At the HSE06 level, AuRbI3 (#12) shows a volume per atom of 45 Å3/atom. In the lab, AuRbI3 (C2/m) shows a volume of 40.85 Å³/atom (295 K, diffraction).